quaternary Heusler MnCoNiSn (F-43m): calculated and measured properties

Net moment: calculated: HISS 1.531 μB/atom; AM05 1.174 μB/atom; MS-PBEl 1.481 μB/atom; r2SCAN meta-GGA 1.492 μB/atom; DFT (PBEsol) 1.214 μB/atom; DFT-LDA 1.094 μB/atom; rVV10 1.248 μB/atom; r2SCAN+rVV10 1.49 μB/atom; SCAN 1.493 μB/atom; WC 1.191 μB/atom; HSE06 hybrid DFT 1.515 μB/atom; DFT (PBE) 1.26 μB/atom; LDA+SOC 1.155 μB/atom; PBEsol+SOC 1.236 μB/atom | experiment: 1.2 μB (saturation moment per atom, 5 K, magnetisation isotherm to 50 kOe)